crystal; space group; system; functional; remark; atomic volume [Å³ per atom]; experimental value
AlTe (aluminum monotelluride); No. 160; -; rev-vdW-DF2; -; 31; -
tetragonal scheelite lutetium niobate; -; -; DFT-HSE06; -; 12; -
LuNiZn4; No. 187; -; DFT (LDA); -; 14; -
SnCl3; No. 148; -; PET-OMAD-S+D3(BJ) (machine-learned potential); -; 32; -
Ba2Sr3Pd; Immm; -1.6% biaxial strain in the (001) plane; MS0; -; 51; -
PdPt3Ni4Ge2Si2; I4mm; -; r²SCAN+rVV10; -; 13; -
Ca2Al3; No. 43; -; vdW-DF3-opt2; -; 24; -
ordered Ta0.8Nb0.2; No. 166; -; r²SCAN+rVV10; -; 18; -
Ca3Sr3As4P2; No. 189; -; DFT-r2SCAN; -; 28; -
Al5P2AsSb2; No. 160; under biaxial strain of -3% in the (0001) plane; DFT-HSE06; -; 23; -
Ca2MgZnGa4Al2; No. 21; -; DFT-HSE06; -; 20; -
CaCu2Sn2; No. 12; -; DFT-PBEsol; -; 21; -
ordered ZrTe0.25Se0.75; No. 107; -; DFT (LDA); -; 21; -
ScInNb2S8; P2; -; DFT (LDA); -; 20; -
Ca4AsSe2Cl; No. 139; -; PBEsol+D3; -; 25; -
BaSr2O3; No. 63; -; mBEEF; -; 18; -
Ti2PdNi3Al2; No. 115; -; DFT-r2SCAN; -; 13; -
MnFe5; No. 216; pressurized to 5 GPa; OFR2; -; 11; -
Cd2Pb2PSb3; C2; -; PET-OMat-S (machine-learned potential); -; 35; -
SrPbZnO2ICl; Cm; -; DFT-r2SCAN; -; 24; -
BaPdO3; No. 221; -; MACE-MPA-0 (machine-learned potential); -; 14; -
Y5GaN6; No. 10; -; DFT-HSE06; -; 14; -
clausthalite (lead selenide); -; -; r²SCAN+rVV10; -; 29; volume = 28.71 Å³/atom (diffraction)
Li3BiSe4; No. 65; -; HSEsol; -; 20; -
HfAsSb; No. 129; -; DFT-HSE06; -; 22; -
Ca8CdPd3; No. 89; -; DFT-r2SCAN; -; 29; -
Ta2Mn; No. 140; -; HISS; doubtful; 17; -
BaSF6; No. 5; -; DFT-PBEsol; -; 16; -
PbBrI; No. 166; pressurized to 2 GPa; DFT (LDA); -; 33; -
InAl2P3; Imm2; at 3 GPa; DFT-r2SCAN; -; 21; -
Cd5SSeTe3; No. 160; +1.6% [0001] uniaxial strain; DFT-PBEsol; -; 31; -
ZrTiPt2Si2; No. 115; under biaxial strain of -0.8% in the (100) plane; MACE-MPA-0+D3(BJ) (machine-learned potential); -; 17; -